DFT results

LaAs (space group F$\bar{4}$3m, no. 216) by SevenNet-0 (machine-learned potential) => formation energy per atom -1.10 eV atom⁻¹; vs experiment: LaAs (NaCl structure, Fm-3m): formation enthalpy = -73 kcal/mol
InGaAlN$_3$ (space group Cm, no. 8) by PBE0@PBE => calculated bandgap energy 2.90 eV
SmAlGe (space group I4$_1$md, no. 109) by PET-OMat-S (machine-learned potential) => formation energy per atom -0.66 eV atom⁻¹
Ba$_3$Co$_4$Ge$_{16}$ (space group I4/mmm, no. 139) by PBE => volume per atom 20.1 Å^3/atom
monoclinic HfO$_2$ (space group P2$_1$/c, no. 14) by GW (G0W0@PBE) => calculated minimum direct energy gap 5.757 eV; vs experiment: smallest direct gap = 5.61 eV (monoclinic, powder, 300 K, diffuse reflectance)
ZrVN$_2$ (space group P$\bar{3}$m1, no. 164) by PBEsol => longitudinal sound speed in the polycrystalline material 8.426 km/s, S-wave velocity of the polycrystalline material 4.909 km/s, Θ$_D$ (elastic) 745.5 K
Ni$_4$In$_7$Sb (space group R3m, no. 160), +2.4% biaxial strain parallel to (0001) by PBEsol => average DOS within approximately ±0.4 eV of the Fermi level 0.480 states/eV per atom
ZrGeO$_4$ (space group P$\bar{4}$m2, no. 115) by PBEsol => lowest Γ-point phonon frequency excluding acoustic modes (imaginary reported as negative) -76.32 cm⁻¹
Gd$_2$Ru$_3$Ga$_9$ (space group Cmcm, no. 63) by PBE+U => magnetization M 0.00 μB/atom
Mn3Cu3SbP2 (space group P-6) by PBE (remark: not the ground state) => magnetization M 0.94 μB/atom
ordered Sn$_{0.5}$Ge$_{0.5}$O$_2$ (space group Cmmm, no. 65), +0.5% biaxial strain parallel to (001) by GW (G0W0@PBE) => calculated minimum direct energy gap 2.570 eV
PrCo6Cu3In2 (space group P63/mmc) by PBE => a 4.992 Å, unit-cell edge length c 16.19 Å